NbTe2 (space group P63/mmc) / DFT-r2SCAN / V/N 29.3 Å³/atom; vs measured: NbTe2 (C2/m): volume 26.20 Å³/atom (diffraction)
AgLuS2 (space group R-3m) / r2SCAN+rVV10 / V/N 20.4 Å³/atom
PbBrCl₃ (space group C2/m, #12) / r2SCAN+rVV10 / V/N 28.7 Å³/atom
LiIrPtAl (space group R3m) / DFT-r2SCAN / V/N 12.9 Å³/atom